1. SnSiGe2O8 in C2: MACE-MPA-0 (machine-learned potential) bulk modulus 16 GPa
2. Pt3SiGe in Cmcm: MACE-MPA-0 (machine-learned potential) bulk modulus 182 GPa
3. Ru$_{2}$BiTiO$_{6}$ in R3, #146: MACE-MPA-0 (machine-learned potential) bulk modulus 186 GPa
4. ordered Rb$_{0.25}$Na$_{0.75}$LiO in Pm, #6: SevenNet-0 (machine-learned potential) bulk modulus 25 GPa
5. PbCaF$_{4}$ in P2$_{1}$/m, #11: PET-MAD-S 1.6 (machine-learned potential) bulk modulus 53 GPa
6. PbSi$_{3}$Ge$_{2}$Sn$_{2}$ in Fmm2, #42: PET-OMAD-S (machine-learned potential) bulk modulus 56 GPa
7. FeMgF$_{4}$ in Cmmm, #65: PET-OMat-S (machine-learned potential) bulk modulus 92 GPa
8. Ta$_{2}$HfC$_{3}$ in P-3m1, #164: PET-OMat-S (machine-learned potential) bulk modulus 283 GPa
9. rock salt aluminum arsenide: PET-MAD-S 1.6 (machine-learned potential) bulk modulus 87 GPa [experiment: AlAs (F-43m): bulk modulus 74 GPa (X-ray diffraction in a diamond anvil cell)]
10. ordered W$_{0.5}$Mo$_{0.5}$GeSi in C2/m, #12: PET-OMat-S (machine-learned potential) bulk modulus 182 GPa
11. chalcopyrite BeSiAs2 in I-42d: r2SCAN bulk modulus 85 GPa
12. GaAl$_{2}$ScO$_{6}$ in R3, #146: SevenNet-0+D3(BJ) (machine-learned potential) bulk modulus 209 GPa
13. Ni$_{10}$Pd$_{2}$CoFeMn$_{2}$ in I4/mmm, #139: PET-OMat-S (machine-learned potential) bulk modulus 180 GPa
14. face-centered cubic platinum: MACE-MPA-0 (machine-learned potential) bulk modulus 250 GPa [experiment: bulk modulus 278.3 GPa (298 K, isothermal)]
15. W3Mo4 in C2/m: PET-MAD-S 1.6 (machine-learned potential) bulk modulus 209 GPa
16. SnZr$_{3}$O$_{8}$ in R-3, #148: rigid-ion Morse (force field) bulk modulus 270 GPa
17. Ni$_{3}$PdFe$_{2}$Ru$_{2}$ in P4mm, #99: MACE-MPA-0 (machine-learned potential) bulk modulus 208 GPa
18. Pb$_{3}$SnSe$_{4}$ in Pm-3m, #221: LDA bulk modulus 61 GPa
19. Hf4GeSiN8 in C2/m: SevenNet-l3i5 (machine-learned potential) bulk modulus 200 GPa
20. In2AlNP2 in P3m1: MACE-MPA-0 (machine-learned potential) bulk modulus 82 GPa
21. InAl$_{2}$Y$_{3}$N$_{6}$ in P3m1, #156: SevenNet-0 (machine-learned potential) bulk modulus 117 GPa
22. Sc2GaAlO6 in Cm: MACE-MPA-0 (machine-learned potential) bulk modulus 146 GPa
23. Zn2SiGeAs4 in I-4: PBE bulk modulus 64 GPa
24. NbZr$_{2}$C$_{2}$N in P-3m1, #164: PBEsol bulk modulus 271 GPa
25. CrFeB8 in P2/m: MACE-MPA-0 (machine-learned potential) bulk modulus 275 GPa
26. B2 CoAl in Pm-3m: MEAM (force field) bulk modulus 163 GPa [experiment: bulk modulus 162 GPa (CsCl type)]
27. ordered GaTe$_{0.25}$Se$_{0.125}$S$_{0.625}$ in P3m1, #156: PET-OMat-S+D3(BJ) (machine-learned potential) bulk modulus 31 GPa
28. MnSnO3 in R32: SevenNet-l3i5 (machine-learned potential) (remark: not the ground state) bulk modulus 143 GPa [experiment: MnSnO3 (perovskite, Pnma): bulk modulus 196 GPa (powder, isothermal, high-pressure phase, extrapolated to zero pressure, K' assumed 4, diamond anvil cell XRD)]
29. FeCoN in Pmn21: PET-OMat-S (machine-learned potential) bulk modulus 225 GPa
30. ordered CdS$_{0.25}$Te$_{0.75}$ in Pmm2, #25: LDA bulk modulus 50 GPa
31. Sn3PbSe4 in Pm-3m: PET-MAD-S 1.6 (machine-learned potential) bulk modulus 49 GPa
32. Sc2In2Al3N7 in R3m: MACE-MPA-0+D3(BJ) (machine-learned potential) bulk modulus 225 GPa